Computed values

Task: estimate the PET-OMat-S (machine-learned potential) result for ScZnAlO4 (space group R3m).
Answer: lowest ω_opt(Γ) (< 0 if imaginary) 105.8 cm-1, average κ_L at 300 K 11.87 W/m·K, κ_ph(300 K) perpendicular to the c axis 14.96 W/m·K, phonon thermal conductivity along the c-axis at 300 K 5.683 W/m·K and isotopically pure lattice thermal conductivity κ_pure at 300 K, averaged over x, y and z 12.12 W/m·K

Q: What does r2SCAN+SOC give for In3Ga3NAs5 (space group Pmm2)?
A: The mean atomic volume is 23.2 Å^3/atom.

Q: What does GGA-PBEsol give for Ga5N2As3 (space group R3m) (at 12 GPa) (remark: without LO-TO splitting)?
A: The highest Γ-point phonon frequency is 652 cm-1.

Q: What does HSE give for Au2ZnSiSe2S2 (space group C2) (remark: doubtful: it relaxed to a cell whose proportions differ from the given one's by over 8%)?
A: The calculated smallest direct gap is 2.906 eV, the harmonic average of the effective mass of holes over crystal directions is 0.802 m_e, the Hill shear modulus is 16.76 GPa, the aggregate Young's modulus Y (VRH) is 43.41 GPa, the Hill-averaged Poisson ratio is 0.295 and the v_L (polycrystal) is 3.024 km/s.

Task: estimate the HSE03 result for xenotime YPO4 (space group I41/amd).
Answer: calculated smallest direct gap 7.735 eV
In experiments on it, the optical gap is 8.55 eV (powder, 7 K, exciton peak in VUV luminescence excitation spectrum).

Q: What does LAK give for TiPt6Pd (space group P4/mmm) (+2% biaxial strain in the (001) plane)?
A: The electronic DOS in a window of about ±0.2 eV centered on the Fermi energy is 0.873 states/eV per atom.

Task: estimate the PBEsol+D3(BJ) result for orthorhombic copper germanate (-0.5% uniaxial strain along [010]) (remark: not the ground state).
Answer: maximum atom-resolved spin moment 0.579 μ_B

Q: What does r²SCAN give for NiTeSe (space group P3m1) (on the lattice of PdTeSe)?
A: The average nearest-neighbor distance is 2.550 Å and the average of the 6 shortest interatomic distances from the Ni site is 2.563 Å.

Task: estimate the HSE result for YInO3 (space group Pnma) (at 1.5 GPa).
Answer: mean atomic volume 12.8 Å^3/atom
Experimentally, YInO3 (P63cm) at ambient pressure has a volume of 13.86 Å³/atom (diffraction).

Q: What does GGA-PBEsol give for MgYAg2 (space group P4/mmm)?
A: The electronic DOS in a window of about ±0.4 eV centered on the Fermi energy is 0.620 states/eV per atom and the maximum zone-centre vibrational frequency of the computational cell is 220.5 cm-1.

Q: What does r2SCAN+rVV10 give for ScGaAl3As5 (space group Imm2)?
A: The calculated energy band gap is 1.40 eV.

Q: What does SevenNet-l3i5 (machine-learned potential) give for HfRu4Pt (space group F-43m) (remark: without LO-TO splitting)?
A: The highest Γ-point phonon frequency is 268 cm-1.

Task: estimate the r²SCAN result for BaSrPH (space group P63mc) (remark: without LO-TO splitting).
Answer: highest Γ-point phonon frequency 904 cm-1

Task: estimate the GAM result for Ba2SrMg2P4 (space group C2/m).
Answer: calculated energy band gap 0.37 eV

Task: estimate the GGA-PBEsol result for Ca2AuN (space group R3m).
Answer: formation energy per atom -0.80 eV per atom

Task: estimate the BEEF-vdW result for Hf2Ti2O (space group P4/mmm) (on the lattice of Hf2Zr2O).
Answer: lowest ω_opt(Γ) (< 0 if imaginary) 81.96 cm-1

Q: What does HISS give for TiNiB4 (space group Cmmm)?
A: The calculated energy band gap is 0.00 eV.

Q: What does rVV10 give for ordered In0.5Ga0.5Se (space group P3m1) (at 1 GPa)?
A: The mean atomic volume is 27.2 Å^3/atom.

Q: What does r²SCAN give for Mg2ZrN2 (space group P-3m1) (-1% uniaxial strain along [0001]) (remark: without LO-TO splitting)?
A: The highest Γ-point phonon frequency is 493 cm-1.

Task: estimate the AM05 result for Mg2AlNbO6 (space group Fm-3m).
Answer: mean atomic volume 10.8 Å^3/atom

Q: What does AM05 give for ordered Hf0.5Ti0.5GeSi (space group C2)?
A: The electronic DOS in a window of about ±0.2 eV centered on the Fermi energy is 0.344 states/eV per atom.

Q: What does r²SCAN give for W3Rh5 (space group Amm2)?
A: The electronic DOS in a window of about ±0.4 eV centered on the Fermi energy is 0.728 states/eV per atom and the maximum zone-centre vibrational frequency of the computational cell is 246.0 cm-1.

Q: What does HSE give for MgPb3Sn2Te6 (space group C2/m)?
A: The formation energy per atom is -0.47 eV per atom.

Q: What does r²SCAN give for InCuHgSiS4 (space group I-4) (on the lattice of AgCuHgSiS4)?
A: The average nearest-neighbor distance is 2.251 Å and the average of the 4 shortest interatomic distances from the In site is 2.724 Å.